DFT results

## Hf₃SnO₈ (hafnium tin oxide) in P-1, (11-2) face
r²SCAN results
surface energy: 1.27 J/m2

## Y₁₆TiRh₁₅ intermetallic in Fm-3m, (110) face
r²SCAN results
surface energy: 1.33 J/m2

## Sc₇Ge₂Te₂ in Imm2
r2SCAN+rVV10 results
formation energy: -0.93 eV/atom

## monoclinic Gd₂MoO₆, V_O×, O-rich
r2SCAN+U results
formation energy: 3.76 eV

## half-Heusler TaRhSn
r²SCAN results
net magnetic moment: 0.00 μB/atom

## Cu₃GaSe₄ (copper gallium selenide) in I-42m
r²SCAN results
bulk modulus: 73 GPa

## HfNb₂C₃ (hafnium niobium carbide) in P-3m1
r²SCAN results
net magnetic moment: 0.00 μB/atom

## PtAu₁₅ intermetallic in P-6m2
r²SCAN results
elongation of the equilibrium shape: 1
flatness of the equilibrium shape: 1.03
share of the equilibrium shape on its main form of face: 39 %
mean surface energy of the equilibrium shape: 0.94 J/m²
formation energy of a 5 nm particle: 0.144 eV per atom
sphericity of the equilibrium shape: 0.94

## ordered Hf₀.₁₂₅Ti₀.₈₇₅N in Fm-3m
r²SCAN results
volume: 9.8 Å³/atom

## LaCuSb2 in P4/nmm
r²SCAN results
shear modulus: 30 GPa
Young's modulus: 78 GPa

## Bi₃AlS₆ (bismuth aluminum sulfide) in P2₁/m
r2SCAN+rVV10 results
binding energy of a hydrogen-like acceptor: 32.7 meV
orbital radius of a hydrogen-like acceptor: 8.3 Å
binding energy of a hydrogen-like donor: 9.2 meV
orbital radius of a hydrogen-like donor: 28.5 Å
static permittivity that screens a point charge: 28.2

## MoPdSi (molybdenum palladium silicide) in Pnma, V_Pd×, Pd-rich
r²SCAN results
formation energy: 1.64 eV

## pyrochlore Ca₂Ir₂O₇, V_O×
r²SCAN results
change of the net moment by a vacancy: -3.01 μB

## Sc₄FeAl₃ intermetallic in P4/mmm
r²SCAN results
bulk modulus: 81 GPa

## Hf₄CdC₃ (hafnium cadmium carbide) in P6₃/mmc
r²SCAN results
net magnetic moment: 0.00 μB/atom

## YbAu2In in Fm-3m
r2SCAN+rVV10 results
volume: 20.5 Å³/atom
observed: volume = 20.18 Å³/atom (diffraction)

## Fe₂Co₅Ni₅ intermetallic in Pmm2
r²SCAN results
formation energy: -0.07 eV/atom

## K2HgGeTe4 in I-42m, (110) surface
r2SCAN+rVV10 results
surface energy: 0.32 J/m2

## Sr₄V₄O₁₁ (strontium vanadium oxide) in Pm
r²SCAN results
bulk modulus: 140 GPa

## GdTa₃O₉ (gadolinium tantalum oxide) in P2₁/m
HSE results
computed least direct gap: 5.05 eV

## MnGa₂F₆ (manganese gallium fluoride) in C2/c, (30-1) face
r²SCAN results
surface energy: 0.52 J/m2

## Ag₂ZnSiTe₃S in Cm
r²SCAN results
density: 5.49 g/cm³
energy above competing phases: 77 meV/atom
cohesive energy: 2.98 eV/atom

## MgCdZn2O4 in I-42m
HSE results
computed least direct gap: 2.48 eV
computed band gap with spin-orbit coupling: 2.48 eV

## BaRu2Ge2 in I4/mmm
r²SCAN results
volume: 21.3 Å³/atom

## CuAsO4 in C2/c
r²SCAN results
mass that the first step gives off as O2: 4.0 %

## AuI₃ (gold iodide) in P2₁/c
r2SCAN+rVV10 results
computed band gap: 0.35 eV

## La15Ni20BeP20O10 in I4/m, no spin
r²SCAN results
formation energy: -1.66 eV/atom

## HfTaC2 in R-3m
r²SCAN results
formation energy: -0.93 eV/atom

## Ca4Au3Bi in I4/mmm
r2SCAN+rVV10 results
volume: 24.8 Å³/atom

## ordered Al₂Sn₀.₁₂₅Si₀.₈₇₅Se in I-4
r2SCANh results
computed band gap with spin-orbit coupling: 1.65 eV
density: 3.01 g/cm³
energy above competing phases: 80 meV/atom

## BaNb₂O₆ (barium niobium oxide) in Pbam
r²SCAN results
formation energy: -3.12 eV/atom

## MnPdO4 in P21/c
r²SCAN results
density: 6.36 g/cm³
energy above competing phases: 22 meV/atom
cohesive energy: 4.32 eV/atom